## Y2MgBe2Si2O10 (P21, #4)
DFT-r2SCAN results
shear modulus G: 66 GPa
Young's modulus E: 163 GPa

## Tl2MgO4 (P4122)
DFT-HSE06 results
calculated energy band gap: 1.10 eV

## ZnBeSi2N4 (Pc, #7)
DFT-r2SCAN results
bulk elastic modulus: 221 GPa

## CrRe2N2 (P63/mmc, #194), spin polarization neglected
DFT-r2SCAN results
cell volume per atom: 10.1 Å^3/atom

## LaBiMgGeO6 (R3), element: O, temperature: 1200, vacancies: 2
PET-MAD corrected by r²SCAN+U, by classical dynamics results
base-10 logarithm of the oxygen tracer diffusivity D* (or its upper bound) at 1200 K and 2% vacancies on the O sublattice, by MD using a DFT-corrected machine-learning potential: -6.19 cm²/s
log σ_ion (or upper bound) for O at T = 1200 K and 2% O-site vacancy concentration: -0.64 log₁₀ of S/cm
activation energy of oxygen self-diffusion with 2% vacancies on the oxygen sublattice from molecular dynamics with a DFT-corrected interatomic potential: 0.43 eV

## Pb2ZnSeF4 (Imm2, #44)
DFT-r2SCAN results
formation energy from the elements: -2.11 eV atom⁻¹

## ZrTi4N6 (Cmcm, #63)
DFT-r2SCAN results
formation energy from the elements: -1.83 eV atom⁻¹

## Ru2TiSb (I4/mmm, #139)
r²SCAN-L results
cell volume per atom: 15.6 Å^3/atom

## V5O4 (C2/m)
DFT-r2SCAN results
cell volume per atom: 10.0 Å^3/atom

## Be50C19N8 (P-31m)
DFT-r2SCAN results
density: 2.52 g cm⁻³
energy above the lowest-energy combination of other phases: 32 meV per atom
cohesive energy Ec: 5.33 eV atom⁻¹

## AuIn3As2Te2 (P-4m2, #115)
DFT-r2SCAN results
net spin moment: 0.00 μB per atom

## B4O3N2 (Cm, #8), (023) slab
DFT-r2SCAN results
surface energy γ: 1.79 J/m2

## Ra2Zr6N9 (P-1)
DFT-r2SCAN results
bulk elastic modulus: 142 GPa

## Ni3Ga2GeSi3 (Cm)
DFT-r2SCAN results
cell volume per atom: 13.8 Å^3/atom

## Zr4Zn5Al9 (Cmmm, #65)
DFT-r2SCAN results
density: 5.18 g cm⁻³
cohesive energy Ec: 3.88 eV atom⁻¹
electronic density of states at the Fermi level N(EF): 0.276 per eV per atom

## K2BeSiS4 (P2/c), (010) surface, sites: 1
the study of adsorption in the RPA (on RPBE's orbitals and r²SCAN's structures) results
H2O adsorption energy E_ads calculated within the random-phase approximation (RPA): -0.57 eV

## TaNClF (C2/m, #12)
r²SCAN+rVV10 results
cell volume per atom: 19.2 Å^3/atom

## Mg3Nb6O11 (P-3m1, #164)
DFT-r2SCAN results
shear modulus G: 95.1 GPa
Young's modulus E: 246 GPa

## Ni10Co5O16 (R-3m, #166)
r²SCAN+U results
cell volume per atom: 9.4 Å^3/atom

## TiO2 (Pbcn)
DFT-r2SCAN results
bulk elastic modulus: 220 GPa
experiment: TiO2 (tetragonal): bulk modulus 210 GPa (single crystal, adiabatic, ultrasonic)

## Li6O(AsO4)Cl (F-43m, #216)
DFT-r2SCAN results
formation energy from the elements: -2.04 eV atom⁻¹

## CsNaTe (P4/nmm, #129)
HSEsol results
formation energy from the elements: -1.15 eV atom⁻¹

## In2CrTe4 (C2, #5), hydrogen interstitial
DFT-r2SCAN results
binding energy of a single interstitial H atom: -0.51 eV
ΔV_rel(H_i): -2.5 Å^3
change in total magnetization of the cell upon insertion of one H atom: 0.95 Bohr magnetons

## BaFeO4 (Pnma)
r²SCAN+U results
cell volume per atom: 15.2 Å^3/atom
experiment: volume 15.08 Å³/atom (diffraction)

## CoGa7Sb8 (F-43m, #216)
r²SCAN+rVV10 results
cell volume per atom: 27.9 Å^3/atom

## TiSi11N16 (Pm, #6)
DFT-HSE06 results
density: 3.24 g cm⁻³
energy above the lowest-energy combination of other phases: 41 meV per atom

## MnCo4Ni5 (Cmmm, #65)
DFT-r2SCAN results
formation energy from the elements: -0.07 eV atom⁻¹

## CaCoAlO4 (Pnma, #62)
DFT-r2SCAN results
net spin moment: 0.00 μB per atom

## zinc-blende MgTe
HSEsol results
calculated direct band gap: 3.25 eV
density: 3.80 g cm⁻³
experiment: band gap 3.6 eV; MgTe (wurtzite, P63mc): density 3.85 g/cm³

## RbPb26Se26F (Cm, #8), (001) slab
DFT-r2SCAN results
surface energy γ: 0.21 J/m2

## Ba4V2O8Te (Cc)
DFT-r2SCAN results
cell volume per atom: 21.3 Å^3/atom

## Na4AlSe3 (C2/m)
r²SCAN+rVV10 results
calculated energy band gap: 2.46 eV